Simulation summary

formula	space group	case	expt.	functional	remark	calculated band gap [eV]
tin(IV) oxide (SnO2)	P3_121, No. 152	(0001) facet, t_film = 10.4 Å	bulk SnO2 (P42/mnm): band gap = 3.5 eV (approximate)	PBE	-	1.9
ordered ZrTe0.5Se1.5	-	freestanding sheet	-	HSE06	doubtful: the step to a band edge, which was taken from another method's bands, may not hold here	0.2
Bi2 Cu3	P-3m1, No. 164	freestanding sheet, layer count 3	-	PBE+D3	-	0.0
Nb1 Se8 W3	Pmm2, No. 25	-	-	RPBE	-	0.0
Ag2 Cu2 O1 S1	Cmm2, No. 35	-	-	PBEsol	-	0.6
K1 S2 Y1	R-3m, No. 166	(11-20) facet, t_film = 4.1 Å	K1 S2 Y1 (R-3m): optical gap = 4.01 eV (at room temperature, from photoluminescence excitation spectra, on an Eu-doped single crystal)	PBEsol	-	3.0
Cd1 Mg2 O6 Zn3	Cm, No. 8	-	-	r2SCAN	-	1.3
caesium hexafluorobismuthate (CsBiF6)	R-3, No. 148	(11-20) facet, t_film = 4.1 Å	-	PBE+D3(BJ)	-	3.0
Li1 Zn1	-	(111) surface slab, thickness of about 14 Å, with substitution of the outermost Zn by Cd	-	PBEsol	-	0.0
Bi2 Mg1 Ni2 Ti1	R3m, No. 160	(11-20) facet, t_film = 4.3 Å	-	PW91	-	0.3
orthorhombic TiNiSi	Pnma, No. 62	(001) facet, t_film = 3.5 Å	-	LDA	-	0.0
ordered In0.5Al0.5Sb	R3m, No. 160	(11-20) facet, t_film = 9.0 Å	-	PBE	-	0.8